First-principles data

HSE06 hybrid DFT run on Cd2BiSbO6 [R-3], on the lattice of Zn2BiSbO6 finished: onset of strong absorption (10 per μm) = 4.206 eV, reflectance at 589 nm = 13.22 %, refractive index at 589 nm = 2.143, extinction coefficient at 589 nm = 0.000, refractive index at 193 nm = 2.267, extinction coefficient at 193 nm = 1.010
DFT-LDA run on 6H-SiC [P63mc, hexagonal] finished: onset of strong absorption (10 per μm) = 4.537 eV, reflectance at 589 nm = 22.80 %, refractive index at 589 nm = 2.827, extinction coefficient at 589 nm = 0.000, refractive index at 193 nm = 3.818, extinction coefficient at 193 nm = 1.827; vs observed: refractive index 2.72 (6H)
DFT (PBEsol) run on SnRaLiNaS4 [I-4, tetragonal] finished: onset of strong absorption (10 per μm) = 3.052 eV, reflectance at 589 nm = 19.57 %, refractive index at 589 nm = 2.587, extinction coefficient at 589 nm = 0.000, refractive index at 193 nm = 2.090, extinction coefficient at 193 nm = 1.794
DFT (PBEsol) run on BiMgRbCl6 [P312, trigonal], at p = 1.5 GPa finished: onset of strong absorption (10 per μm) = 4.083 eV, reflectance at 589 nm = 11.71 %, refractive index at 589 nm = 2.041, extinction coefficient at 589 nm = 0.000, refractive index at 193 nm = 1.241, extinction coefficient at 193 nm = 0.647
MN15-L run on post-perovskite MgGeO3, +2% biaxial strain parallel to (100) finished: onset of strong absorption (10 per μm) = 5.396 eV, reflectance at 589 nm = 9.383 %, refractive index at 589 nm = 1.883, extinction coefficient at 589 nm = 0.000, refractive index at 193 nm = 2.108, extinction coefficient at 193 nm = 0.219; vs observed: unstrained MgGeO3 (phase not stated): refractive index 1.759 (at 589 nm, greatest principal value)
M11 run on Zn5HgS5Se [P3m1, trigonal], [0001] axis strained uniaxially by -2.4% finished: onset of strong absorption (10 per μm) = 6.975 eV, reflectance at 589 nm = 10.65 %, refractive index at 589 nm = 1.969, extinction coefficient at 589 nm = 0.000, refractive index at 193 nm = 2.287, extinction coefficient at 193 nm = 0.000
r2SCAN meta-GGA run on BaCdO2 [P4/nmm], on the lattice of BaZnO2 finished: onset of strong absorption (10 per μm) = 3.817 eV, reflectance at 589 nm = 13.79 %, refractive index at 589 nm = 2.182, extinction coefficient at 589 nm = 0.000, refractive index at 193 nm = 2.534, extinction coefficient at 193 nm = 0.812
CAM-B3LYP run on Te2O2SeS [Pm, monoclinic], +2% biaxial strain parallel to (001) finished: onset of strong absorption (10 per μm) = 5.362 eV, reflectance at 589 nm = 18.90 %, refractive index at 589 nm = 2.538, extinction coefficient at 589 nm = 0.000, refractive index at 193 nm = 4.259, extinction coefficient at 193 nm = 1.712
r2SCAN meta-GGA run on ZnCdCa2Se4 [Pmm2, orthorhombic] finished: onset of strong absorption (10 per μm) = 3.302 eV, reflectance at 589 nm = 18.83 %, refractive index at 589 nm = 2.533, extinction coefficient at 589 nm = 0.010, refractive index at 193 nm = 1.718, extinction coefficient at 193 nm = 1.334
HSE06 hybrid DFT run on SrAsH [R3m, rhombohedral], -1.5% biaxial strain parallel to (0001) finished: onset of strong absorption (10 per μm) = 2.559 eV, reflectance at 589 nm = 23.01 %, refractive index at 589 nm = 2.844, extinction coefficient at 589 nm = 0.002, refractive index at 193 nm = 2.348, extinction coefficient at 193 nm = 1.370
revM06 run on H4PdO2I2 [Pmna, orthorhombic], at p = 2.5 GPa finished: onset of strong absorption (10 per μm) = 3.856 eV, reflectance at 589 nm = 14.10 %, refractive index at 589 nm = 2.202, extinction coefficient at 589 nm = 0.000, refractive index at 193 nm = 1.362, extinction coefficient at 193 nm = 0.976
TASK run on LiNbO3-type ZnGeO3 [R3c, rhombohedral] finished: onset of strong absorption (10 per μm) = 4.972 eV, reflectance at 589 nm = 9.818 %, refractive index at 589 nm = 1.913, extinction coefficient at 589 nm = 0.000, refractive index at 193 nm = 2.131, extinction coefficient at 193 nm = 0.278
TPSSh run on wurtzite GaAs [P63mc], +1.8% shear strain between [0001] and [1-100] finished: onset of strong absorption (10 per μm) = 2.580 eV, reflectance at 589 nm = 32.94 %, refractive index at 589 nm = 3.683, extinction coefficient at 589 nm = 0.195, refractive index at 193 nm = 1.549, extinction coefficient at 193 nm = 2.952; vs observed: unstrained GaAs (zincblende, F-43m): refractive index 3.3 (300 K)
r²SCAN0 run on KTaN2 [Fd-3m] finished: onset of strong absorption (10 per μm) = 4.088 eV, reflectance at 589 nm = 14.02 %, refractive index at 589 nm = 2.197, extinction coefficient at 589 nm = 0.000, refractive index at 193 nm = 1.644, extinction coefficient at 193 nm = 0.879
DFT (PBEsol) run on Sn2Os3Nb2 [R3m, rhombohedral], [0001] axis strained uniaxially by -1% finished: onset of strong absorption (10 per μm) = 1.191 eV, reflectance at 589 nm = 56.39 %, refractive index at 589 nm = 5.734, extinction coefficient at 589 nm = 2.693, refractive index at 193 nm = 1.520, extinction coefficient at 193 nm = 2.463
LC-ωPBE run on Ba2CdPBi [Cmc21, orthorhombic] finished: onset of strong absorption (10 per μm) = 5.540 eV, reflectance at 589 nm = 18.56 %, refractive index at 589 nm = 2.514, extinction coefficient at 589 nm = 0.000, refractive index at 193 nm = 4.218, extinction coefficient at 193 nm = 1.132
HSE06 hybrid DFT run on tetragonal SrSnO3 [I4/mcm], at 1.5 GPa finished: onset of strong absorption (10 per μm) = 5.346 eV, reflectance at 589 nm = 9.403 %, refractive index at 589 nm = 1.885, extinction coefficient at 589 nm = 0.000, refractive index at 193 nm = 2.089, extinction coefficient at 193 nm = 0.232
r2SCAN meta-GGA run on La7YO12 [Pm] finished: onset of strong absorption (10 per μm) = 4.561 eV, reflectance at 589 nm = 14.44 %, refractive index at 589 nm = 2.226, extinction coefficient at 589 nm = 0.000, refractive index at 193 nm = 2.491, extinction coefficient at 193 nm = 1.123
DFT (PBEsol) run on Ba2OTe [P4/nmm, tetragonal], -1% biaxial strain parallel to (001) finished: onset of strong absorption (10 per μm) = 2.744 eV, reflectance at 589 nm = 22.53 %, refractive index at 589 nm = 2.795, extinction coefficient at 589 nm = 0.174, refractive index at 193 nm = 1.810, extinction coefficient at 193 nm = 1.946
DFT (PBEsol) run on Al2ZnO4 [Cmcm, orthorhombic] finished: onset of strong absorption (10 per μm) = 5.126 eV, reflectance at 589 nm = 10.84 %, refractive index at 589 nm = 1.982, extinction coefficient at 589 nm = 0.000, refractive index at 193 nm = 2.262, extinction coefficient at 193 nm = 0.407; vs observed: Al2ZnO4 (Fd-3m): refractive index 1.805 (at 589 nm)
DFT (PBEsol) run on alpha-Mg2C3 finished: onset of strong absorption (10 per μm) = 2.921 eV, reflectance at 589 nm = 24.03 %, refractive index at 589 nm = 2.923, extinction coefficient at 589 nm = 0.000, refractive index at 193 nm = 1.849, extinction coefficient at 193 nm = 0.835
DFT (PBEsol) run on CdSe [I-43m, cubic], at the lattice parameters of HgSe finished: onset of strong absorption (10 per μm) = 2.239 eV, reflectance at 589 nm = 22.34 %, refractive index at 589 nm = 2.720, extinction coefficient at 589 nm = 0.416, refractive index at 193 nm = 1.933, extinction coefficient at 193 nm = 1.770; vs observed: unstrained CdSe (P63mc): refractive index 2.5 (300 K)
r2SCAN meta-GGA run on Cd3GeS3Te [Amm2, orthorhombic] finished: onset of strong absorption (10 per μm) = 2.301 eV, reflectance at 589 nm = 29.76 %, refractive index at 589 nm = 3.376, extinction coefficient at 589 nm = 0.275, refractive index at 193 nm = 1.887, extinction coefficient at 193 nm = 1.737
vdW-DF-cx run on AlCu2BS4 [Aem2, orthorhombic] finished: onset of strong absorption (10 per μm) = 2.404 eV, reflectance at 589 nm = 30.25 %, refractive index at 589 nm = 3.440, extinction coefficient at 589 nm = 0.127, refractive index at 193 nm = 2.820, extinction coefficient at 193 nm = 1.973
AM05 run on Zr2N2Te [Immm, orthorhombic], +3% (001) biaxial strain, out-of-plane dimension fixed finished: onset of strong absorption (10 per μm) = 2.106 eV, reflectance at 589 nm = 38.83 %, refractive index at 589 nm = 4.253, extinction coefficient at 589 nm = 0.465, refractive index at 193 nm = 2.069, extinction coefficient at 193 nm = 1.722
N12-SX run on Ga2Al2NAs3 [P-4m2], +1.5% biaxial strain in the (001) plane finished: onset of strong absorption (10 per μm) = 2.226 eV, reflectance at 589 nm = 30.86 %, refractive index at 589 nm = 3.476, extinction coefficient at 589 nm = 0.273, refractive index at 193 nm = 2.071, extinction coefficient at 193 nm = 2.979
r2SCAN meta-GGA run on GaAlAg2Se4 [I-4, tetragonal] finished: onset of strong absorption (10 per μm) = 2.588 eV, reflectance at 589 nm = 24.42 %, refractive index at 589 nm = 2.942, extinction coefficient at 589 nm = 0.181, refractive index at 193 nm = 2.243, extinction coefficient at 193 nm = 1.824
r²SCAN+rVV10 run on α-SnSe, strained +1.2% in shear between [100] and [010] finished: onset of strong absorption (10 per μm) = 1.561 eV, reflectance at 589 nm = 47.66 %, refractive index at 589 nm = 4.821, extinction coefficient at 589 nm = 1.721, refractive index at 193 nm = 0.975, extinction coefficient at 193 nm = 2.261; vs observed: unstrained SnSe (orthorhombic distorted rock salt, Pnma): refractive index 3.9 (300 K)
HSE06 hybrid DFT run on Zn2Be2NaP3 [R3m, rhombohedral], ordered R3m structure with 67% unlike-atom pairs finished: onset of strong absorption (10 per μm) = 2.766 eV, reflectance at 589 nm = 27.27 %, refractive index at 589 nm = 3.186, extinction coefficient at 589 nm = 0.001, refractive index at 193 nm = 1.950, extinction coefficient at 193 nm = 3.043
r²SCANh run on BiF3 [P63/mmc, hexagonal], at p = 7.5 GPa finished: onset of strong absorption (10 per μm) = 6.906 eV, reflectance at 589 nm = 9.197 %, refractive index at 589 nm = 1.871, extinction coefficient at 589 nm = 0.000, refractive index at 193 nm = 2.457, extinction coefficient at 193 nm = 0.000; vs observed: BiF3 (cubic, Fm-3m) at ambient pressure: refractive index 1.74 (at 589 nm)
HSE06 hybrid DFT run on Hf2AgCuK2S6 [Amm2, orthorhombic] finished: onset of strong absorption (10 per μm) = 3.128 eV, reflectance at 589 nm = 21.79 %, refractive index at 589 nm = 2.745, extinction coefficient at 589 nm = 0.120, refractive index at 193 nm = 2.427, extinction coefficient at 193 nm = 1.227
DFT-LDA run on Ge [P43212], +3% biaxial strain in the (100) plane, other dimensions held finished: onset of strong absorption (10 per μm) = 0.954 eV, reflectance at 589 nm = 64.79 %, refractive index at 589 nm = 5.374, extinction coefficient at 589 nm = 4.520, refractive index at 193 nm = 0.757, extinction coefficient at 193 nm = 2.435; vs observed: unstrained Ge (diamond, Fd-3m): refractive index 4 (298 K)